Within PET-OMat-S (machine-learned potential), Co1 Ni6 Pt1 in #166 is found to have a lowest ω_opt(Γ) (< 0 if imaginary) of 57.51 cm⁻¹.
Within r²SCAN, cubic perovskite BaGeO₃ in #221 (pressurized to 4 GPa) is found to have a V/N of 11.8 Å³/atom.
Within PBE+U+D4, Au1 Cu1 O2 Tl2 in #12 (remark: doubtful: it relaxed to a cell whose proportions differ from the given one's by over 8%) is found to have a CBM effective mass of 0.32 m₀.
Within PET-OMat-S (machine-learned potential), Sn3CGe2 in P3m1 (remark: without LO-TO splitting) is found to have a top zone-centre optical mode of 494 cm⁻¹.
Within PBEsol, rock-salt LuBi in Fm-3m is found to have a mean density of states in a window of roughly ±0.2 eV centred on E_F of 0.153 states/eV per atom and a mean Fermi speed of 7.529 10⁵ m/s.
Nb4 Ru8 Ta1 Ti3 in #99 (+1% biaxial strain parallel to (100), zero out-of-plane strain) was studied in PET-OMat-S (machine-learned potential), where its E(ε) − E(0) equals 4.624 meV/atom and its average in-plane normal stress (+ tensile, − compressive) equals 4.678 GPa.
CoAl3 in R-3m was studied in PET-OMat-S (machine-learned potential), where its lowest ω_opt(Γ) (< 0 if imaginary) equals 116.5 cm⁻¹.
SnGe2Se3 in P3m1 was studied in PBEsol, where its lowest ω_opt(Γ) (< 0 if imaginary) equals 49.13 cm⁻¹.
C1 Nb1 Si1 V1 in #160 was studied in PET-OMAD-S (machine-learned potential), where its V/N equals 12.6 Å³/atom.
Within PET-OMat-S (machine-learned potential), Ba1 S3 in #113 is found to have a V/N of 25.8 Å³/atom. In the lab, Ba1 S3 (P21212) shows a volume of 24.16 Å³/atom (diffraction).
Within PBEsol, Al2 As3 In1 in #119 is found to have a lattice parameter along the a axis of 4.113 Å, a c of 17.42 Å, a ρ_calc of 4.436 g/cm³ and a mean nearest-neighbor separation of 2.493 Å.
Within PBEsol, C6 Ca1 La1 Ni2 in #225 is found to have a ρ_calc of 5.296 g/cm³, a mean nearest-neighbor separation of 2.093 Å, a lattice parameter along the a axis of 7.731 Å and an average distance from the C site to its 2 nearest neighbors of 1.933 Å.